Computed values

Q: What does optB88-vdW give for KAgCdSe2 (P2/c, No. 13)?
A: The atomic volume is 28.0 A^3/atom.

Q: What does PET-OMat-S (machine-learned potential) give for LaFeC (P4/nmm, No. 129)?
A: The atomic volume is 17.2 A^3/atom.

Task: estimate the r2SCAN result for Na2LaBiTeS3 (Pm, No. 6).
Answer: atomic volume 27.0 A^3/atom

Task: estimate the r2SCAN result for BeZn2CdSe4 (P-42m, No. 111).
Answer: atomic volume 22.6 A^3/atom

Task: estimate the PET-OMat-S (machine-learned potential) result for Ca2MnNi2 (C2/m, No. 12).
Answer: atomic volume 19.4 A^3/atom

Task: estimate the PET-OMAD-S (machine-learned potential) result for magnesium metasilicate (MgSiO3) (R32, No. 155).
Answer: atomic volume 8.7 A^3/atom
In experiments on MgSiO3 (Pbca), the volume is 10.42 Å³/atom (diffraction).

Q: What does vdW-DF2 give for Zr2MoSi6 (C222, No. 21)?
A: The atomic volume is 16.7 A^3/atom.

Q: What does PBEsol give for strontium iron tungstate (Sr2FeWO6) (Fm-3m, No. 225)?
A: The atomic volume is 12.3 A^3/atom.
In the lab, Sr2FeWO6 (P21/c) shows a volume of 12.57 Å³/atom (diffraction).

Q: What does AM05 give for Hf2As2Se (P-3m1, No. 164)?
A: The atomic volume is 21.8 A^3/atom.

Q: What does HSE06 give for InGa5Sb4As2 (P1, No. 1)?
A: The atomic volume is 27.7 A^3/atom.

Q: What does r2SCAN give for Na2GeBr2Cl2 (Cmmm, No. 65) (+2% uniaxial deformation along [010])?
A: The atomic volume is 27.1 A^3/atom.

Task: estimate the r2SCAN result for Cs2SnHgBr6 (R-3, No. 148).
Answer: atomic volume 37.0 A^3/atom

Q: What does LDA give for ordered Mg0.4Zn0.6O (I-4m2, No. 119) (under an applied pressure of 6 GPa)?
A: The atomic volume is 11.1 A^3/atom.

Task: estimate the rMS-RPBEl result for SrAuCuGe2 (I-4m2, No. 119).
Answer: atomic volume 20.2 A^3/atom

Task: estimate the PET-MAD-S 1.6 (machine-learned potential) result for Ag2ZnIn (R3m, No. 160).
Answer: atomic volume 19.4 A^3/atom

Q: What does PBE0 give for lithium hydroxide (LiOH) (Ama2, No. 40)?
A: The atomic volume is 7.7 A^3/atom.
As measured, LiOH (P4/nmm) has a volume of 9.08 Å³/atom (diffraction).